At the PET-OMAD-S (machine-learned potential) level, rhombohedral Rb4HgP2 [No. 166] shows a lowest zone-center optical phonon frequency (negative if imaginary) of 34.85 cm^-1. According to PBEsol+DMFT, orthorhombic Ti3VO8 [No. 71] ((100) plane strained biaxially by +0.75%) has a highest long-lived on-site d-electron moment in the paramagnetic (PM) phase of 0.967 μ_B and an instantaneous d-shell moment (maximum over sites) of 1.541 μ_B. At the MACE-MPA-0 (machine-learned potential) level, tetragonal BaAuZn2Pb [No. 107] (with the lattice vectors of BaAuZn2Ge) shows a Voigt–Reuss–Hill shear modulus of 9.41 GPa, an E_VRH of 27.28 GPa, an elastic stiffness constant C11 of 122.0 GPa, an elastic stiffness constant C12 of 63.79 GPa, an elastic stiffness constant C13 of 87.10 GPa and an elastic stiffness constant C33 of 101.0 GPa. At the HSE06 level, tetragonal PbMoF6 [No. 87] shows a largest atomic spin magnetic moment of 1.283 μ_B. According to r²SCAN, tetragonal Na4UO5 [No. 87] has a mean atomic volume of 13.0 Å^3/atom. According to r2SCAN+rVV10, orthorhombic Mn3In2Si [No. 65] (remark: doubtful: the cells may differ in a second way, such as a distortion that only some of them made, so their differences needn't come from the stated change) has a magnetic moment of 1.50 μ_B/atom. According to GGA-PBEsol, orthorhombic Mn5FeC2 [No. 31] has a DOS near EF (about ±0.4 eV) of 1.148 states/eV per atom. At the SevenNet-l3i5 (machine-learned potential) level, monoclinic Fe2CoPd8 [No. 12] (remark: without LO-TO splitting) shows a maximum zone-center phonon frequency (no LO-TO splitting) of 307 cm^-1. According to GGA-PBEsol, monoclinic MgCd2Te3 [No. 9] (under uniaxial strain of +1% in the [010] direction) has a conduction-band effective mass of 0.10 m_e. At the MEAM (force field) level, Ti2VNi3 [R-3m] (+1% uniaxial strain along [1-100]) shows a total energy per atom referenced to zero strain of 0.917 meV/atom and a stress along the uniaxial loading direction (positive for tension) of 2.113 GPa. According to GGA-PBEsol, monoclinic Mg2Co2Si3 [No. 12] has a mean atomic volume of 13.7 Å^3/atom. At the HSE06 level, tetragonal SrCuSF [No. 129] (under uniaxial strain of -2.4% in the [001] direction) shows a mean atomic volume of 16.9 Å^3/atom. In experiments on unstrained SrCuSF (P4/nmm), the volume is 16.94 Å³/atom (diffraction).